Relaxed structures from a DFT study of interstitial W in C (Fd-3m)

They can include metastable forms and reference structures, such as a clean host or a free molecule. Learned potentials proposed many of the starting structures, and made any amorphous part.

A periodic cell (C128W, charge +1, net moment 1 μB), relaxed in r2SCAN with forces of up to 0.64 eV/Å left:
129
Lattice="7.1195 -7.1195 0 7.1195 0 7.1195 0 -7.1195 7.1195" pbc="T T T"
C 6.699 -5.763 1.328
C 4.913 -3.998 1.31
C 3.132 -2.216 1.308
C 1.368 -0.428 1.321
C 7.617 -8.432 2.247
C 4.016 -4.872 2.218
C 2.236 -3.102 2.198
C 5.808 -6.625 2.267
C 4.929 -2.233 3.047
C 6.706 -7.548 3.128
C 4.914 -5.77 3.109
C 8.482 -5.784 3.106
C 3.129 -4.014 3.065
C 6.704 -4.005 3.081
C 1.357 -2.211 3.1
C 3.138 -0.442 3.085
C 4.019 -3.167 3.897
C 7.577 -10.218 3.991
C 9.362 -8.459 3.963
C 5.803 -8.441 4.004
C 4.019 -6.661 3.999
C 7.601 -6.676 4.005
C 2.236 -4.879 3.988
C 5.811 -4.926 3.955
C 3.129 -2.296 4.726
C 4.984 -0.44 4.733
C 4.926 -4.054 4.798
C 6.754 -2.232 4.793
C 6.693 -9.333 4.887
C 4.911 -7.554 4.885
C 8.494 -7.57 4.9
C 3.127 -5.773 4.88
C 6.706 -5.795 4.876
C 10.267 -5.796 4.899
C 1.346 -3.989 4.879
C 8.493 -4.007 4.874
C 4.194 -1.525 5.311
C 5.983 -3.288 5.492
C 7.576 -12.002 5.768
C 5.801 -10.225 5.772
C 9.366 -10.218 5.756
C 4.021 -8.444 5.771
C 7.583 -8.443 5.776
C 2.239 -6.662 5.77
C 5.803 -6.669 5.768
C 9.343 -6.646 5.806
C 4.021 -4.891 5.765
C 7.613 -4.916 5.763
C 10.97 -8.26 6.502
C 6.74 -4.042 6.603
C 6.692 -11.114 6.658
C 4.913 -9.335 6.658
C 8.471 -9.317 6.667
C 3.132 -7.554 6.656
C 6.689 -7.553 6.662
C 1.351 -5.772 6.66
C 4.906 -5.781 6.651
C 8.463 -5.764 6.665
C 12.014 -5.773 6.67
C 3.069 -4.038 6.669
C 10.25 -3.992 6.662
C 8.479 -2.208 6.651
C 6.738 -0.371 6.67
C 10.081 -7.374 6.897
W 5.115 -2.408 6.869
C 7.615 -13.747 7.546
C 5.802 -12.005 7.547
C 9.325 -12.035 7.546
C 4.022 -10.225 7.544
C 7.582 -10.226 7.546
C 2.245 -8.441 7.545
C 5.801 -8.445 7.544
C 4.018 -6.668 7.545
C 5.782 -4.894 7.534
C 7.59 -3.086 7.533
C 7.561 -6.654 7.558
C 9.349 -4.865 7.559
C 10.868 -10.396 7.741
C 9.262 -8.42 7.654
C 11.111 -6.561 7.66
C 13.105 -8.162 7.758
C 8.461 -11.12 8.447
C 6.695 -9.335 8.43
C 4.913 -7.555 8.428
C 3.125 -5.788 8.441
C 6.679 -5.762 8.437
C 8.459 -3.981 8.436
C 10.164 -9.344 8.525
C 8.416 -7.539 8.492
C 12.036 -7.468 8.528
C 10.236 -5.716 8.495
C 4.861 -4.042 8.492
C 6.741 -2.165 8.495
C 9.367 -13.79 9.329
C 7.586 -12.009 9.329
C 5.811 -10.236 9.301
C 4.025 -8.45 9.308
C 7.569 -8.441 9.336
C 5.797 -6.661 9.318
C 7.567 -4.872 9.328
C 11.126 -12.038 9.364
C 9.321 -10.229 9.382
C 12.903 -10.208 9.352
C 11.131 -8.437 9.36
C 9.341 -6.645 9.359
C 10.245 -11.126 10.245
C 8.47 -9.337 10.227
C 12.024 -9.327 10.239
C 6.71 -7.552 10.187
C 10.242 -7.544 10.238
C 4.908 -5.78 10.221
C 8.459 -5.762 10.233
C 6.685 -3.989 10.223
C 5.859 -8.447 11.019
C 11.152 -13.789 11.085
C 9.372 -12.024 11.123
C 12.912 -12.003 11.111
C 7.624 -10.232 11.072
C 11.136 -10.227 11.123
C 9.357 -8.443 11.118
C 7.574 -6.661 11.108
C 12.03 -11.115 12.006
C 10.251 -9.333 12.004
C 8.47 -7.549 11.999
C 6.684 -5.771 11.999
C 12.909 -13.794 12.879
C 11.139 -12.007 12.896
C 9.366 -10.226 12.887
C 7.587 -8.447 12.884

A periodic cell (C280W), relaxed in r2SCAN with forces of up to 0.75 eV/Å left:
281
Lattice="0 -7.1195 10.6792 -7.1195 -10.6792 0 10.6792 0 -7.1195" pbc="T T T"
C 4.007 -10.235 -6.674
C 9.345 -1.318 -6.653
C 3.123 -9.348 -5.782
C 4.888 -7.569 -5.77
C 6.668 -5.782 -5.771
C 8.451 -3.999 -5.772
C 8.461 -0.439 -5.771
C 2.239 -10.239 -4.886
C 4.006 -8.459 -4.886
C 5.781 -6.677 -4.885
C 7.562 -4.893 -4.886
C 5.781 -3.11 -4.885
C 9.344 -3.112 -4.889
C 7.566 -1.331 -4.885
C 3.124 -11.129 -4.001
C 1.354 -9.358 -4.006
C 4.9 -9.351 -4.001
C 3.116 -7.566 -4.001
C 6.675 -7.568 -4.002
C 4.893 -5.785 -4
C 6.674 -4.003 -4
C 4.894 -2.221 -4
C 8.457 -2.223 -4
C 6.676 -0.443 -4.001
C 2.23 -12.014 -3.113
C 0.448 -10.234 -3.115
C 4.015 -10.24 -3.109
C 2.228 -8.455 -3.114
C 5.789 -8.464 -3.109
C 0.455 -6.657 -3.122
C 4.005 -6.676 -3.113
C 7.564 -6.678 -3.114
C 2.228 -4.889 -3.112
C 5.785 -4.895 -3.113
C 4.006 -3.112 -3.113
C 7.566 -3.115 -3.113
C 5.786 -1.333 -3.113
C 3.122 -12.903 -2.227
C -2.223 -11.123 -2.226
C 1.338 -11.123 -2.226
C 4.909 -11.135 -2.215
C -0.447 -9.34 -2.228
C 3.116 -9.343 -2.223
C 1.332 -7.559 -2.227
C 4.894 -7.567 -2.224
C 3.116 -5.783 -2.225
C 6.676 -5.787 -2.227
C -0.387 -5.733 -2.153
C 1.353 -3.991 -2.215
C 4.897 -4.005 -2.227
C 8.458 -4.006 -2.228
C 3.121 -2.22 -2.224
C 6.678 -2.225 -2.227
C 2.232 -13.795 -1.341
C 0.45 -12.014 -1.341
C 4.011 -12.011 -1.334
C -1.335 -10.236 -1.335
C 2.225 -10.231 -1.338
C 5.747 -10.199 -1.296
C -3.126 -8.501 -1.281
C 7.561 -8.459 -1.332
C 0.439 -8.445 -1.34
C 3.989 -8.441 -1.331
C -1.347 -6.659 -1.309
C 2.223 -6.667 -1.333
C 5.784 -6.677 -1.339
C 0.491 -4.881 -1.28
C 4.007 -4.896 -1.339
C 7.568 -4.898 -1.342
C 2.235 -3.109 -1.332
C 5.789 -3.117 -1.341
C 4.009 -1.335 -1.337
C 3.12 -14.685 -0.451
C 1.344 -12.905 -0.456
C -0.44 -11.124 -0.455
C 1.332 -9.338 -0.452
C 4.896 -5.789 -0.455
C 8.456 -5.788 -0.451
C 6.681 -4.01 -0.457
C 4.901 -2.227 -0.455
C 4.9 -12.881 -0.438
C -4.004 -11.13 -0.445
C 3.115 -11.118 -0.447
C -2.229 -9.366 -0.423
C 4.859 -9.312 -0.436
C -4.023 -7.573 -0.413
C -0.449 -7.557 -0.442
C 3.104 -7.558 -0.449
C 6.67 -7.564 -0.445
C -2.235 -5.773 -0.424
C 1.355 -5.777 -0.421
C -0.438 -3.987 -0.413
C 3.122 -4.005 -0.449
C 1.336 -2.223 -0.444
C 0.457 -13.799 0.426
C 4.01 -13.793 0.442
C -1.326 -12.018 0.43
C 2.234 -12.012 0.433
C 0.449 -10.23 0.432
C -1.336 -8.453 0.445
C 2.214 -8.447 0.445
C 3.999 -6.677 0.435
C 7.565 -6.678 0.44
C 5.79 -4.904 0.428
C 9.349 -4.899 0.437
C 4.012 -3.121 0.431
C 2.226 -1.339 0.439
C -3.113 -10.248 0.451
C 3.978 -10.22 0.463
C -4.902 -8.46 0.46
C 5.77 -8.434 0.459
C -3.123 -6.671 0.458
C 0.445 -6.669 0.452
C -1.336 -4.886 0.462
C 2.237 -4.897 0.451
C 0.449 -3.108 0.456
C 5.677 -11.976 0.562
C 1.345 -14.69 1.32
C -4.001 -12.912 1.317
C -0.427 -12.911 1.305
C 3.119 -12.903 1.331
C -5.784 -11.127 1.328
C -2.218 -11.132 1.322
C 1.349 -11.122 1.312
C -4.007 -9.348 1.335
C -0.442 -9.34 1.323
C 3.098 -9.334 1.34
C -2.228 -7.557 1.333
C 1.329 -7.562 1.337
C 4.885 -7.561 1.332
C 8.45 -7.559 1.342
C -0.447 -5.78 1.342
C 3.119 -5.797 1.321
C 6.678 -5.792 1.322
C 10.231 -5.79 1.334
C 1.337 -4.006 1.331
C 4.904 -4.021 1.307
C -0.447 -2.219 1.34
C 4.822 -11.108 1.41
C 6.657 -9.274 1.409
C 3.999 -15.58 2.228
C -1.315 -13.812 2.18
C 2.242 -13.798 2.205
C -6.679 -12.017 2.214
C -3.106 -12.026 2.195
C 0.478 -12.015 2.181
C -4.894 -10.238 2.214
C -1.323 -10.231 2.198
C 2.217 -10.23 2.227
C 0.442 -8.453 2.224
C 3.996 -8.45 2.229
C -3.114 -8.446 2.212
C -1.337 -6.672 2.226
C 2.223 -6.677 2.223
C 5.784 -6.685 2.212
C 9.345 -6.675 2.225
C 0.446 -4.894 2.226
C 4.01 -4.926 2.187
C 7.576 -4.905 2.205
C 2.225 -3.127 2.201
C 3.965 -12.007 2.268
C 5.761 -10.213 2.268
C 7.557 -8.417 2.268
C -2.199 -12.931 3.044
C 1.34 -16.466 3.112
C -0.426 -14.701 3.076
C 3.117 -14.688 3.115
C -5.799 -12.907 3.084
C 1.367 -12.908 3.077
C -4.004 -11.127 3.08
C -0.399 -11.128 3.05
C 3.093 -11.119 3.137
C 6.66 -11.111 3.144
C -2.224 -9.327 3.082
C 1.331 -9.341 3.114
C 4.881 -9.332 3.138
C -0.448 -7.563 3.114
C 3.109 -7.566 3.116
C 6.674 -7.548 3.134
C -2.226 -5.785 3.117
C 1.333 -5.788 3.112
C 4.899 -5.815 3.08
C 3.12 -4.052 3.052
C -0.445 -4.005 3.115
C 4.857 -12.904 3.159
C 8.453 -9.308 3.158
C -1.327 -15.63 3.944
C -3.11 -13.871 3.886
C 0.503 -13.801 3.941
C -4.909 -12.031 3.945
C -1.259 -12.018 3.884
C -3.099 -10.22 3.943
C 2.236 -15.581 4.002
C 3.988 -13.797 4.029
C 2.219 -12.013 4.01
C 5.771 -12.009 4.028
C 0.447 -10.237 3.993
C 3.994 -10.228 4.02
C 7.559 -10.221 4.028
C -1.337 -8.454 3.997
C 2.221 -8.454 4.005
C 5.78 -8.446 4.019
C 0.443 -6.676 4.002
C 4.004 -6.681 3.998
C 7.571 -6.673 4.012
C -1.334 -4.896 4.003
C 2.229 -4.903 3.991
C 0.447 -3.115 3.997
C -4.008 -12.982 4.696
C -2.148 -11.121 4.696
C -2.204 -14.751 4.794
C -0.378 -12.924 4.793
C -0.435 -16.478 4.884
C 1.357 -14.692 4.879
C 3.106 -12.904 4.907
C 1.332 -11.122 4.895
C 4.887 -11.119 4.91
C -3.995 -9.359 4.904
C -0.452 -9.348 4.89
C 3.111 -9.34 4.901
C 6.671 -9.337 4.91
C -2.227 -7.569 4.894
C 1.331 -7.565 4.892
C 4.893 -7.562 4.899
C -0.447 -5.787 4.892
C 3.113 -5.789 4.888
C 1.34 -4.002 4.888
C -2.972 -12.158 5.261
C -1.158 -13.969 5.507
C -3.109 -15.585 5.774
C 0.483 -15.606 5.775
C -4.874 -13.782 5.765
C 2.227 -13.796 5.787
C 0.452 -12.018 5.778
C 4 -12.012 5.794
C -1.35 -10.254 5.767
C 2.226 -10.228 5.788
C 0.443 -8.455 5.782
C 4.004 -8.451 5.789
C -1.337 -6.68 5.782
C 2.22 -6.679 5.782
C 5.787 -6.676 5.784
C 0.444 -4.898 5.778
C -3.319 -11.813 6.468
C -0.402 -14.723 6.625
C -2.227 -16.467 6.67
C -4.06 -14.731 6.688
C 1.339 -12.899 6.671
C -0.402 -11.068 6.691
C 3.114 -11.12 6.679
C -2.251 -9.349 6.685
C 1.353 -9.321 6.679
C -0.454 -7.573 6.674
C 3.118 -7.559 6.676
C 1.311 -5.807 6.674
W -2.093 -13.031 6.826
C -4.198 -10.933 6.925
C -3.115 -17.354 7.566
C -4.939 -15.616 7.562
C -1.349 -15.582 7.556
C 0.484 -10.189 7.565
C -1.342 -8.457 7.567
C 2.235 -8.442 7.565
C 0.432 -6.688 7.563
C -3.154 -10.129 7.681
C -3.363 -13.993 7.786
C -1.138 -11.766 7.787
C -4.016 -16.481 8.463
C -5.803 -14.692 8.466
C -2.274 -14.74 8.526
C -4.094 -12.911 8.547
C -2.219 -11.035 8.547
C -0.442 -9.324 8.469
C 1.333 -7.564 8.457
C -4.898 -17.362 9.348
C 0.447 -8.446 9.35
C -4.95 -13.795 9.412
C -3.127 -12.001 9.382
C -1.337 -10.179 9.413
C -5.786 -16.466 10.237
C -0.444 -7.559 10.24

A periodic cell (C128W), relaxed in HSE06 with forces of up to 0.31 eV/Å left:
129
Lattice="7.1195 -7.1195 0 7.1195 0 7.1195 0 -7.1195 7.1195" pbc="T T T"
C 6.698 -5.769 1.327
C 4.915 -4.002 1.308
C 3.132 -2.217 1.307
C 1.364 -0.431 1.322
C 4.017 -4.875 2.217
C 2.236 -3.103 2.197
C 7.617 -8.441 2.252
C 5.806 -6.633 2.262
C 4.932 -2.234 3.04
C 6.707 -7.55 3.129
C 4.916 -5.773 3.108
C 8.481 -5.784 3.106
C 3.131 -4.016 3.063
C 6.704 -4.006 3.081
C 1.358 -2.21 3.101
C 3.136 -0.439 3.077
C 4.021 -3.166 3.889
C 7.582 -10.219 3.995
C 9.359 -8.46 3.953
C 5.805 -8.443 4.007
C 4.02 -6.662 4
C 7.6 -6.675 4.008
C 2.239 -4.879 3.99
C 5.808 -4.923 3.958
C 3.134 -2.288 4.702
C 4.981 -0.437 4.699
C 4.925 -4.049 4.799
C 6.747 -2.231 4.795
C 6.696 -9.334 4.89
C 4.913 -7.554 4.888
C 8.495 -7.569 4.9
C 3.13 -5.773 4.882
C 6.703 -5.789 4.879
C 10.266 -5.797 4.899
C 1.354 -3.987 4.884
C 8.487 -4.005 4.879
C 4.177 -1.482 5.263
C 5.962 -3.267 5.51
C 7.58 -12.004 5.77
C 5.803 -10.227 5.774
C 9.383 -10.209 5.758
C 4.021 -8.445 5.773
C 7.587 -8.444 5.778
C 2.239 -6.663 5.771
C 5.803 -6.667 5.771
C 9.337 -6.641 5.814
C 4.024 -4.89 5.767
C 7.599 -4.903 5.773
C 10.953 -8.253 6.468
C 6.72 -4.023 6.618
C 6.695 -11.117 6.659
C 4.914 -9.336 6.658
C 8.481 -9.314 6.669
C 3.132 -7.554 6.657
C 6.692 -7.552 6.662
C 1.352 -5.774 6.663
C 4.908 -5.777 6.655
C 8.456 -5.758 6.667
C 12.011 -5.784 6.669
C 3.086 -4.034 6.676
C 10.249 -3.994 6.662
C 8.475 -2.211 6.654
C 6.731 -0.387 6.673
W 5.045 -2.336 6.821
C 10.07 -7.371 6.908
C 7.609 -13.755 7.544
C 5.802 -12.012 7.545
C 9.333 -12.032 7.545
C 4.022 -10.227 7.543
C 7.588 -10.226 7.545
C 2.243 -8.443 7.545
C 5.803 -8.446 7.543
C 4.019 -6.667 7.545
C 5.778 -4.886 7.543
C 7.581 -3.083 7.542
C 7.561 -6.652 7.562
C 9.348 -4.865 7.562
C 9.267 -8.412 7.657
C 11.105 -6.57 7.658
C 10.909 -10.415 7.761
C 13.114 -8.206 7.766
C 8.466 -11.12 8.447
C 6.699 -9.337 8.427
C 4.914 -7.554 8.427
C 3.128 -5.787 8.443
C 6.678 -5.76 8.436
C 8.457 -3.98 8.436
C 10.178 -9.346 8.523
C 8.417 -7.541 8.495
C 12.038 -7.483 8.523
C 10.238 -5.719 8.495
C 4.862 -4.049 8.507
C 6.743 -2.17 8.505
C 9.366 -13.79 9.325
C 7.586 -12.01 9.328
C 5.813 -10.238 9.297
C 4.026 -8.45 9.304
C 7.571 -8.441 9.336
C 5.799 -6.66 9.317
C 7.568 -4.872 9.331
C 11.137 -12.041 9.371
C 9.329 -10.229 9.38
C 12.906 -10.213 9.355
C 11.134 -8.44 9.364
C 9.342 -6.647 9.362
C 10.247 -11.129 10.248
C 8.472 -9.339 10.227
C 12.027 -9.33 10.243
C 6.714 -7.553 10.182
C 10.244 -7.546 10.24
C 4.906 -5.779 10.22
C 8.46 -5.762 10.235
C 6.686 -3.989 10.228
C 5.861 -8.444 11.007
C 11.156 -13.783 11.071
C 9.37 -12.024 11.126
C 12.914 -12.005 11.114
C 7.62 -10.229 11.075
C 11.138 -10.229 11.126
C 9.358 -8.444 11.119
C 7.575 -6.663 11.109
C 12.031 -11.118 12.009
C 10.251 -9.335 12.007
C 8.47 -7.552 12.001
C 6.684 -5.776 12.003
C 12.903 -13.807 12.875
C 11.139 -12.011 12.898
C 9.363 -10.227 12.891
C 7.585 -8.449 12.885

A periodic cell (C128W, charge -1, net moment 1 μB), relaxed in HSE06 with forces of up to 0.40 eV/Å left:
129
Lattice="7.1195 -7.1195 0 7.1195 0 7.1195 0 -7.1195 7.1195" pbc="T T T"
C 6.707 -5.764 1.34
C 4.95 -3.973 1.336
C 1.349 -0.423 1.339
C 3.114 -2.216 1.355
C 7.581 -8.429 2.231
C 5.839 -6.656 2.234
C 4.144 -4.824 2.189
C 2.225 -3.116 2.25
C 6.709 -7.547 3.131
C 5 -5.772 3.137
C 8.472 -5.766 3.13
C 3.219 -4.02 3.085
C 6.702 -3.987 3.129
C 1.347 -2.196 3.138
C 4.883 -2.228 3.134
C 3.118 -0.428 3.133
C 2.72 -5.289 3.688
C 7.534 -10.128 4.035
C 5.814 -8.436 4.029
C 9.353 -8.432 4.025
C 7.588 -6.654 4.025
C 5.833 -4.875 4.026
C 4.008 -3.116 4.02
C 4.202 -6.737 4.108
C 6.664 -9.295 4.915
C 8.468 -7.541 4.922
C 3.266 -5.85 4.906
C 6.706 -5.766 4.922
C 10.237 -5.767 4.921
C 4.912 -3.99 4.905
C 8.469 -3.991 4.915
C 3.115 -2.209 4.913
C 6.681 -2.216 4.902
C 4.898 -0.423 4.908
C 4.993 -7.582 4.956
C 8.334 -10.954 5.052
C 5.773 -10.195 5.813
C 9.33 -10.186 5.818
C 4.025 -8.445 5.808
C 7.565 -8.419 5.812
C 11.12 -8.427 5.808
C 2.243 -6.665 5.762
C 5.81 -6.66 5.815
C 9.347 -6.651 5.819
C 4.017 -4.88 5.785
C 7.58 -4.875 5.811
C 5.789 -3.095 5.79
C 7.491 -11.898 5.903
C 4.885 -9.322 6.697
C 8.458 -9.289 6.725
C 3.119 -7.549 6.684
C 6.661 -7.538 6.684
C 10.231 -7.528 6.721
C 4.884 -5.76 6.673
C 8.456 -5.776 6.715
C 12.023 -5.765 6.697
C 1.334 -5.747 6.669
C 3.107 -3.978 6.671
C 6.671 -3.978 6.677
C 10.234 -3.999 6.709
C 4.899 -2.196 6.681
C 8.46 -2.201 6.673
C 6.701 -0.413 6.659
C 6.653 -11.064 6.753
C 5.729 -4.865 7.539
C 7.572 -3.063 7.543
C 7.586 -13.769 7.559
C 5.798 -11.984 7.587
C 9.346 -11.992 7.564
C 4.011 -10.22 7.586
C 7.554 -10.207 7.594
C 11.104 -10.194 7.567
C 2.23 -8.439 7.573
C 5.767 -8.443 7.578
C 9.317 -8.389 7.634
C 12.923 -8.415 7.555
C 3.999 -6.655 7.572
C 7.498 -6.654 7.553
C 11.151 -6.644 7.592
C 9.347 -4.891 7.619
C 6.637 -9.382 8.448
C 6.597 -5.734 8.407
C 4.86 -3.963 8.448
C 8.432 -3.949 8.43
C 6.677 -2.176 8.445
C 8.466 -11.105 8.462
C 10.229 -9.296 8.485
C 8.259 -7.581 8.466
C 4.882 -7.548 8.469
C 12.052 -7.538 8.462
C 3.116 -5.763 8.46
C 10.362 -5.722 8.5
C 7.344 -4.677 9.131
C 12.841 -10.144 9.326
C 7.462 -8.559 9.296
C 9.352 -13.775 9.354
C 7.587 -11.996 9.355
C 11.117 -11.992 9.353
C 5.787 -10.23 9.356
C 9.354 -10.224 9.354
C 3.998 -8.444 9.363
C 11.169 -8.424 9.365
C 5.771 -6.66 9.363
C 8.524 -6.776 9.626
C 9.839 -6.369 9.741
C 10.241 -11.107 10.249
C 8.474 -9.356 10.225
C 12.016 -9.302 10.243
C 6.623 -7.685 10.208
C 6.571 -3.857 10.164
C 10.451 -7.567 10.343
C 4.88 -5.767 10.26
C 7.828 -7.139 10.832
W 7.951 -5.26 10.803
C 11.119 -13.778 11.143
C 9.354 -11.998 11.143
C 7.585 -10.222 11.136
C 11.13 -10.213 11.14
C 5.759 -8.469 11.14
C 9.441 -8.495 11.147
C 12.821 -11.956 11.162
C 11.987 -11.073 12.034
C 10.275 -9.359 12.034
C 8.532 -7.664 12.002
C 13.676 -12.715 12.161
C 12.914 -13.759 12.91
C 11.12 -11.994 12.93
C 9.359 -10.227 12.926
C 7.588 -8.45 12.897

A periodic cell (C128W, charge -2, net moment 2 μB), relaxed in HSE06 with forces of up to 0.43 eV/Å left:
129
Lattice="7.1195 -7.1195 0 7.1195 0 7.1195 0 -7.1195 7.1195" pbc="T T T"
C 6.681 -5.812 1.346
C 1.342 -0.461 1.349
C 4.942 -4.016 1.382
C 3.143 -2.223 1.363
C 7.561 -8.483 2.232
C 5.782 -6.706 2.234
C 4.05 -4.937 2.279
C 2.279 -3.102 2.307
C 6.675 -7.617 3.104
C 8.47 -5.854 3.086
C 4.901 -5.812 3.135
C 6.662 -4.035 3.112
C 1.346 -2.247 3.13
C 4.913 -2.247 3.136
C 3.128 -0.471 3.125
C 3.158 -4.013 3.17
C 7.569 -10.259 4.015
C 5.778 -8.488 4.017
C 9.345 -8.495 4.001
C 7.544 -6.756 3.964
C 3.999 -6.7 4.016
C 2.235 -4.915 4.026
C 5.754 -4.93 4.001
C 4.021 -3.139 4.035
C 8.341 -4.284 4.68
C 6.561 -5.89 4.827
C 6.676 -9.379 4.904
C 4.895 -7.587 4.909
C 8.465 -7.635 4.867
C 3.115 -5.802 4.911
C 10.253 -5.826 4.907
C 1.339 -4.029 4.908
C 4.883 -4.026 4.905
C 6.685 -2.264 4.922
C 3.118 -2.25 4.906
C 4.906 -0.473 4.909
C 7.604 -5.239 5.469
C 7.566 -12.035 5.797
C 5.787 -10.258 5.802
C 9.343 -10.26 5.796
C 7.562 -8.494 5.784
C 11.111 -8.472 5.798
C 4.038 -8.446 5.79
C 9.367 -6.765 5.751
C 2.228 -6.682 5.796
C 5.751 -6.718 5.785
C 3.998 -4.916 5.799
C 5.713 -3.119 5.785
C 8.338 -6.017 6.439
C 6.68 -11.15 6.69
C 4.915 -9.355 6.692
C 8.454 -9.373 6.683
C 6.655 -7.611 6.677
C 10.238 -7.6 6.679
C 3.145 -7.548 6.7
C 1.337 -5.803 6.687
C 4.88 -5.813 6.69
C 12.037 -5.83 6.693
C 3.109 -4.027 6.69
W 8.45 -3.99 6.684
C 4.854 -2.223 6.68
C 6.66 -0.447 6.69
C 6.393 -3.9 6.817
C 10.461 -4.135 6.919
C 7.547 -6.72 7.516
C 7.563 -13.813 7.577
C 5.798 -12.04 7.586
C 9.342 -12.038 7.578
C 7.568 -10.26 7.577
C 11.104 -10.255 7.583
C 4.081 -10.225 7.619
C 5.79 -8.479 7.572
C 9.341 -8.482 7.571
C 2.254 -8.401 7.597
C 12.863 -8.442 7.59
C 4.015 -6.682 7.576
C 11.135 -6.725 7.585
C 5.715 -4.931 7.597
C 7.102 -3.088 7.649
C 9.655 -4.85 7.893
C 8.456 -7.586 8.446
C 6.701 -5.792 8.437
C 8.455 -11.153 8.467
C 6.683 -9.368 8.469
C 10.224 -9.372 8.469
C 4.913 -7.576 8.466
C 12 -7.587 8.466
C 10.306 -5.904 8.536
C 3.117 -5.809 8.469
C 4.856 -4.038 8.497
C 6.584 -2.18 8.536
C 8.701 -4.121 8.691
C 9.344 -13.834 9.341
C 7.567 -12.052 9.349
C 5.808 -6.687 9.348
C 11.113 -12.036 9.369
C 5.803 -10.262 9.368
C 9.343 -10.266 9.361
C 12.863 -10.247 9.398
C 4.027 -8.465 9.363
C 7.571 -8.48 9.351
C 11.113 -8.484 9.362
C 9.351 -6.72 9.364
C 7.619 -4.925 9.374
C 10.237 -11.16 10.249
C 8.46 -9.382 10.249
C 6.688 -7.584 10.243
C 10.224 -7.586 10.237
C 4.907 -5.806 10.246
C 6.687 -4.023 10.245
C 11.992 -9.381 10.27
C 8.46 -5.82 10.259
C 11.142 -13.822 11.137
C 9.376 -12.093 11.075
C 12.907 -12.032 11.142
C 7.552 -10.312 11.114
C 5.802 -8.483 11.141
C 9.353 -8.448 11.106
C 7.572 -6.684 11.13
C 11.117 -10.26 11.15
C 12.009 -11.15 12.049
C 10.299 -9.286 11.97
C 8.443 -7.549 12.003
C 6.677 -5.804 12.026
C 9.364 -9.797 12.842
C 12.908 -13.817 12.923
C 7.543 -8.399 12.903
C 11.148 -12.059 12.968
C 8.579 -9.064 13.688

A periodic cell (C128W, charge +4), relaxed in HSE06 with forces of up to 0.29 eV/Å left:
129
Lattice="7.1195 -7.1195 0 7.1195 0 7.1195 0 -7.1195 7.1195" pbc="T T T"
C 3.123 -2.236 1.323
C 6.723 -5.778 1.402
C 4.897 -3.997 1.35
C 1.37 -0.464 1.363
C 7.574 -8.463 2.241
C 4.008 -4.899 2.229
C 2.234 -3.123 2.219
C 5.793 -6.686 2.258
C 6.681 -7.57 3.127
C 4.897 -5.787 3.123
C 8.434 -5.777 3.1
C 3.124 -4.012 3.108
C 6.667 -3.998 3.117
C 4.888 -2.255 3.087
C 1.344 -2.232 3.112
C 3.08 -0.49 3.066
C 7.577 -10.223 4.004
C 9.334 -8.466 4.005
C 5.781 -8.449 4.004
C 4.003 -6.674 4.004
C 7.559 -6.672 4.005
C 2.24 -4.894 3.995
C 5.782 -4.895 4.004
C 4.003 -3.131 3.996
C 10.079 -5.728 4.82
C 6.679 -9.334 4.886
C 4.894 -7.56 4.89
C 8.446 -7.567 4.887
C 3.122 -5.785 4.89
C 6.671 -5.783 4.89
C 1.37 -3.985 4.882
C 4.895 -4.012 4.89
C 8.423 -3.979 4.881
C 3.095 -2.26 4.883
C 6.68 -2.244 4.908
C 4.878 -0.74 4.888
C 7.631 -11.98 5.788
C 5.776 -10.206 5.772
C 9.341 -10.234 5.779
C 11.086 -8.521 5.79
C 4 -8.446 5.774
C 7.559 -8.45 5.778
C 2.239 -6.677 5.784
C 5.781 -6.672 5.776
C 9.316 -6.667 5.774
C 4.003 -4.895 5.777
C 7.556 -4.892 5.774
C 5.785 -3.131 5.785
C 13.055 -6.839 6.484
C 6.666 -11.128 6.664
C 4.89 -9.334 6.665
C 8.448 -9.34 6.662
C 3.122 -7.566 6.668
C 6.671 -7.56 6.663
C 10.235 -7.559 6.667
C 1.371 -5.796 6.686
C 4.894 -5.783 6.661
C 8.445 -5.78 6.666
C 3.112 -4.004 6.661
C 6.678 -4.011 6.668
C 10.209 -3.978 6.684
C 4.906 -2.263 6.689
C 8.473 -2.242 6.676
C 6.839 -0.609 6.835
C 12.206 -5.982 7.084
C 5.78 -8.45 7.549
C 4.001 -6.671 7.545
C 7.559 -6.672 7.549
C 5.781 -4.892 7.545
C 7.643 -13.79 7.648
C 9.338 -12.002 7.551
C 4.016 -10.234 7.555
C 7.554 -10.224 7.552
C 11.107 -10.231 7.55
C 2.241 -8.462 7.562
C 12.894 -8.536 7.649
C 9.33 -8.448 7.553
C 9.344 -4.907 7.555
C 7.572 -3.131 7.562
C 5.838 -11.985 7.666
C 11.089 -6.732 7.668
C 8.441 -11.114 8.44
C 6.664 -9.337 8.442
C 10.222 -9.332 8.441
C 4.89 -7.566 8.428
C 8.446 -7.554 8.443
C 3.096 -5.777 8.416
C 6.678 -5.777 8.428
C 4.889 -3.985 8.415
C 8.468 -4.01 8.443
C 12.006 -7.615 8.525
C 10.227 -5.788 8.471
C 6.696 -2.258 8.482
C 9.331 -13.781 9.327
C 11.069 -11.961 9.255
C 5.782 -10.234 9.337
C 9.313 -10.207 9.315
C 12.888 -10.22 9.325
C 4.011 -8.468 9.32
C 7.549 -8.442 9.329
C 5.775 -6.666 9.296
C 9.341 -6.675 9.338
C 7.578 -4.9 9.318
C 7.57 -11.998 9.362
C 11.104 -8.462 9.361
C 4.84 -5.726 10.054
C 10.195 -11.084 10.186
C 8.434 -9.325 10.223
C 12.008 -9.323 10.219
C 10.227 -7.558 10.237
C 6.658 -7.548 10.225
C 8.486 -5.777 10.206
C 6.721 -3.968 10.186
C 10.925 -13.706 10.916
C 12.818 -11.809 10.911
C 9.266 -11.955 11.062
C 7.547 -10.22 11.115
C 11.064 -10.155 11.06
C 5.786 -8.509 11.088
C 9.328 -8.439 11.114
C 7.618 -6.678 11.087
C 11.962 -10.965 11.936
C 10.209 -9.312 12
C 8.473 -7.569 12.026
C 6.969 -5.769 12
W 12.209 -13.095 12.207
C 10.922 -11.808 12.756
C 9.322 -10.213 12.884
C 7.597 -8.489 12.911
